Calculated properties

Al₂In₂NAs₂Sb [Pmm2, no. 25]; PET-OMAD-S (machine-learned potential) (remark: without LO-TO splitting); highest zone-center phonon: 460 cm-1
rock-salt TiC [Fm-3m], -2% uniaxial strain along [001]; GFN1-xTB (tight binding) (remark: without LO-TO splitting); highest zone-center phonon: 449 cm-1
ordered GaTe₀.₅Se₀.₅ [P6₃mc, no. 186], (0001) plane strained biaxially by -3%; PBE+D3(BJ) (remark: without LO-TO splitting); highest zone-center phonon: 300 cm-1
ordered Hf₀.₅Ti₀.₅S₂ [P3̄m1, no. 164]; r2SCAN+D3(BJ) (remark: without LO-TO splitting); highest zone-center phonon: 368 cm-1
double perovskite Cs₂CuBiCl₆, pressurized to 4 GPa; DFT-PBEsol (remark: without LO-TO splitting); highest zone-center phonon: 319 cm-1
CsCl-type ThBi; DFT-PBEsol (remark: without LO-TO splitting); highest zone-center phonon: 105 cm-1
LaYS₃ (lanthanum yttrium sulfide) [P3m1, no. 156], under uniaxial strain of +3.6% in the [0001] direction; DFT-PBE (remark: without LO-TO splitting); highest zone-center phonon: 282 cm-1
CuO (cupric oxide) [P4₂/mmc, no. 131], uniaxially strained by +2.4% along [001], zero transverse strain; DFT-PBE (remark: without LO-TO splitting); highest zone-center phonon: 481 cm-1 [lab value: unstrained CuO (monoclinic (tenorite), C2/c): highest zone-centre phonon 625 cm⁻¹ (powder, 300 K, Raman spectroscopy)]